{"compound": "monoclinic Be2O5Sr3", "space_group": "P21/c", "method": "r2SCAN meta-GGA", "Sr-projected mean phonon frequency [cm^-1]": 143, "Be-projected mean phonon frequency [cm^-1]": 719, "O-projected mean phonon frequency [cm^-1]": 394}
{"compound": "monoclinic ErFO3Se", "space_group": "P21/c", "system": "absolute temperature 300 K", "method": "r2SCAN meta-GGA", "median free path of the heat carriers [nm]": 26, "median group velocity v_g of the heat carriers [km s⁻¹]": 2.3, "κ-weighted median phonon relaxation time [ps]": 8.3}
{"compound": "orthoferrite FeO3Tm", "method": "r²SCAN+U", "one-dimensional r.m.s. amplitude of vibration of thulium atoms at 0 K [Å]": 0.031, "one-dimensional r.m.s. amplitude of vibration of iron atoms at 0 K [Å]": 0.037, "one-dimensional r.m.s. amplitude of vibration of oxygen atoms at 0 K [Å]": 0.054}
{"compound": "tetragonal FePtSn2Ta2", "space_group": "I-42d", "method": "r2SCAN meta-GGA", "one-dimensional r.m.s. amplitude of vibration of tantalum atoms at 0 K [Å]": 0.028, "one-dimensional r.m.s. amplitude of vibration of iron atoms at 0 K [Å]": 0.036, "one-dimensional r.m.s. amplitude of vibration of platinum atoms at 0 K [Å]": 0.027, "one-dimensional r.m.s. amplitude of vibration of tin atoms at 0 K [Å]": 0.032}
{"compound": "rhombohedral Pt2RbS3", "space_group": "R-3m", "method": "r2SCAN meta-GGA", "mean force-constant self-term for Rb [N/m]": 22, "mean force-constant self-term for Pt [N/m]": 265, "mean force-constant self-term for S [N/m]": 176}
{"compound": "RbMgI3", "space_group": "Pnma", "system": "at 300 K", "method": "r²SCAN+rVV10", "median free path of the heat carriers [nm]": 6.6, "median group velocity v_g of the heat carriers [km s⁻¹]": 1.3, "κ-weighted median phonon relaxation time [ps]": 5.2}
{"compound": "NaCa2IO6", "space_group": "P21/c", "system": "electrons", "method": "HSE06 + SOC", "thermopower S with 1e+18 carriers/cm³ at 600 K [μV/K]": -532, "thermopower S with 1e+19 carriers/cm³ at 600 K [μV/K]": -335, "thermopower S with 1e+20 carriers/cm³ at 600 K [μV/K]": -154, "thermopower S with 1e+21 carriers/cm³ at 600 K [μV/K]": -42}
{"compound": "scheelite-type AsO4Y", "system": "absolute temperature 600 K", "method": "r2SCAN meta-GGA", "lattice thermal conductivity along the a axis [W/m-K]": 6.4, "LTC along the b-axis [W/m-K]": 6.4, "κ_lat (c axis) [W/m-K]": 4.5}
{"compound": "tetragonal AgGaGeSe4", "space_group": "I-4", "method": "r²SCAN+rVV10", "remark": "without LO-TO splitting", "ω_max(Γ) [cm^-1]": 279}
{"compound": "triclinic AgC2N2H4S", "space_group": "P-1", "method": "r²SCAN+rVV10", "Ag-projected mean phonon frequency [cm^-1]": 77, "C-projected mean phonon frequency [cm^-1]": 780, "N-projected mean phonon frequency [cm^-1]": 593, "H-projected mean phonon frequency [cm^-1]": 1738, "S-projected mean phonon frequency [cm^-1]": 227}
{"compound": "orthorhombic BrClPb", "space_group": "Pnma", "system": "electrons as charge carriers", "method": "r²SCAN + SOC", "thermopower S with 1e+18 carriers/cm³ at 900 K [μV/K]": -783, "thermopower S with 1e+19 carriers/cm³ at 900 K [μV/K]": -585, "thermopower S with 1e+20 carriers/cm³ at 900 K [μV/K]": -387, "thermopower S with 1e+21 carriers/cm³ at 900 K [μV/K]": -194}
{"compound": "CsCl-type SSr", "system": "positive charge carriers (holes)", "method": "HSE06 + SOC", "thermopower S with 1e+18 carriers/cm³ at 600 K [μV/K]": 624, "thermopower S with 1e+19 carriers/cm³ at 600 K [μV/K]": 426, "thermopower S with 1e+20 carriers/cm³ at 600 K [μV/K]": 235, "thermopower S with 1e+21 carriers/cm³ at 600 K [μV/K]": 90}
{"compound": "trigonal GeO6SnTi", "space_group": "P-31c", "system": "electrons as charge carriers", "method": "HSE06 + SOC", "largest ratio of power factor to scattering time at 300 K [×10¹⁰ W/(m K² s)]": 7.4, "largest ratio of power factor to scattering time at 600 K [×10¹⁰ W/(m K² s)]": 20, "largest ratio of power factor to scattering time at 900 K [×10¹⁰ W/(m K² s)]": 32}
{"compound": "orthorhombic C6H8MnO4S2", "space_group": "P21212", "method": "r²SCAN+rVV10", "r.m.s. amplitude of vibration of sulfur parallel to the a axis at 298 K [Å]": 0.126, "rms displacement u_rms of S along [010] at T = 298 K [Å]": 0.132, "r.m.s. amplitude of thermal vibration of S along the c-axis at T = 298 K [Å]": 0.136}
{"compound": "rhombohedral Al3B4LaO12", "space_group": "R32", "method": "r2SCAN meta-GGA", "shortest B–O bond length [Å]": 1.36, "shortest Al–O bond length [Å]": 1.85, "shortest La–O bond length [Å]": 2.41}
{"compound": "CdGeN2", "space_group": "Pna21", "system": "at 600 K", "method": "r2SCAN meta-GGA", "grain-interior phonon thermal conductivity parallel to a at 100 nm grain size [W/m-K]": 4.2, "b-axis lattice thermal conductivity of a single 100 nm grain [W/m-K]": 4.9, "phonon thermal conductivity in the c direction inside one 100 nm grain [W/m-K]": 4.7}
{"compound": "β-BaCu2S2", "method": "r2SCAN meta-GGA", "atomic volume [Å3/atom]": 19.1, "observed": "BaCu2S2 (Pnma): volume = 19.67 Å³/atom (diffraction)"}
{"compound": "cubic AgBa2O6Ta", "space_group": "Fm-3m", "method": "r2SCAN meta-GGA", "one-dimensional r.m.s. amplitude of vibration of silver atoms at 298 K [Å]": 0.056, "one-dimensional r.m.s. amplitude of vibration of barium atoms at 298 K [Å]": 0.082, "one-dimensional r.m.s. amplitude of vibration of tantalum atoms at 298 K [Å]": 0.057, "one-dimensional r.m.s. amplitude of vibration of oxygen atoms at 298 K [Å]": 0.100}
{"compound": "orthorhombic CaO6Pt3", "space_group": "Cmmm", "method": "r²SCAN + SOC", "remark": "The undoped crystal's own electrons and holes change the coefficient by 10 μV/K or more up to 10¹⁸ per cm³ at 300 K, up to 10²⁰ at 600 K and up to 10²⁰ at 900 K, and the second set's often at heavier doping and lower temperature too. Those values hang on the gap, and on giving electrons and holes the same relaxation time. r2SCAN usually makes a gap too narrow. HSE06 gives these bands a gap of 1.02 eV", "n_i(300 K) [cm^-3]": 1.2e+18, "n_i(600 K) [cm^-3]": 3.5e+19, "n_i(900 K) [cm^-3]": 1.3e+20}
{"compound": "δ-S3Y2", "space_group": "P21/m", "system": "absolute temperature 300 K", "method": "r2SCAN meta-GGA", "percentage ratio of third-order to harmonic forces under classical thermal sampling": 17, "percentage share of four-phonon interactions in the scattering of heat-conducting phonons": 4, "tunnelling contribution as a percentage of thermal conductivity": 10}
{"compound": "chalcopyrite AgGaSe2", "space_group": "I-42d", "system": "Ag 3d5/2 level", "method": "HSE06 hybrid DFT", "binding energy below the valence band edge [eV]": 365.11}
{"compound": "InGaS3", "space_group": "P61", "method": "r2SCAN meta-GGA", "atomic volume [Å3/atom]": 23.9}
{"compound": "tetragonal Al2BiSb", "space_group": "I-42d", "method": "r²SCAN+rVV10 and r²SCAN", "remark": "signs depend on the cell's orientation", "piezoelectric constant d14 [pC/N]": 3.9, "piezoelectric constant d36 [pC/N]": 4.0}
{"compound": "monoclinic S6Sb3Y", "space_group": "P21/m", "system": "absolute temperature 300 K", "method": "r²SCAN+rVV10", "median free path of the heat carriers [nm]": 25, "median group velocity v_g of the heat carriers [km s⁻¹]": 2.1, "κ-weighted median phonon relaxation time [ps]": 12}